First-principles data

formula	space group	functional	remark	calculated band gap [eV]	observed
Li2Sn2Se3	C2/m, no. 12	G0W0 with spin-orbit coupling	-	0.91	-
NaNb3O6	Immm	r2SCAN+rVV10	-	0.00	-
Bi4Ta2O11	P-1	an optimally tuned hybrid with spin-orbit coupling	-	3.90	-
Li3Sc2	I4/mmm, no. 139	r2SCAN	-	0.00	-
CdBeS2	I-42d, no. 122	HSEsol	-	3.54	-
B3 magnesium monoxide	-	HSE06	-	5.30	MgO (Fm-3m): band gap = 7.6 eV
BaCu2Te2	Pnma	TASK	-	1.30	-
fergusonite lanthanum orthoniobate	-	HSE06	-	5.37	band gap = 4.35 eV (monoclinic fergusonite, powder, UV-vis diffuse reflectance)
W2O3I4	C2/m, no. 12	HSE06	-	0.00	-
MgIr3	Imm2	r2SCAN	-	0.00	-
Ca3CdO4	Cmmm, no. 65	r2SCAN0	-	5.43	-
vanadium(IV) oxide	C2, no. 5	HSE06	-	1.79	VO2 (phase not stated): band gap = 0.6 eV (approximate value)
LiSmMo2O8	I-4	HSE06	4f levels left out	4.76	-
Cs2Pt3Se4	Fmmm	DD-r2SCANH with spin-orbit coupling	-	2.48	-
RbK2TbV2O8	P-3m1	HSE06	4f levels left out	4.97	-
Fe10GaB3	Fm-3m, no. 225	r2SCAN	-	0.00	-
gallium sesquitelluride	Cc, no. 9	an optimally tuned hybrid with spin-orbit coupling	-	1.33	Ga2Te3 (defect zincblende, F-43m): band gap = 1.35 eV
alpha-gallium germanium telluride	-	G0W0 with spin-orbit coupling	-	1.04	-
wurtzite-stannite Cu2CdSiSe4	-	HSE06+D3	-	1.75	-
Ba2Nb2O7	P-1, no. 2	G0W0 with spin-orbit coupling	-	6.93	-
MgHgSe2	I-42d, no. 122	evGW0	-	2.12	-
zinc-blende InSb	F-43m	HSE06+D3	-	0.61	band gap = 0.17 eV (sphalerite, 300 K, direct)
sodium erbium tetrafluoride	I41/amd, no. 141	PBE0	4f levels left out	9.92	-
NdFeO3	Pnma	HSE06	4f levels left out	3.63	optical gap = 2.06 eV (orthorhombic)
NaBiO2	C2/c	DD-r2SCANH with spin-orbit coupling	-	2.70	-
CsMgSbTe3	Cmc21	HSE06	-	0.98	-
KAg2SbS4	I-42m	HSE06	-	1.27	-
K2SnO2	P-1	HSE06	-	2.22	-
KAg3Zn2	P6/mmm, no. 191	r2SCAN	-	0.00	-
La5AlSi2O13	Pm, no. 6	HSE06	-	6.11	-
Ag2GeS3	P21/c, no. 14	HSE06	-	2.14	Ag2GeS3 (Cmc21): optical gap = 2.04 eV (extrapolated as for an indirect gap, at an unstated temperature, by diffuse reflectance, on a polycrystalline sample)
CaFe2O4-type strontium yttrate	-	an optimally tuned hybrid with spin-orbit coupling	-	6.19	band gap = 6.1 eV (vacuum-ultraviolet reflectance)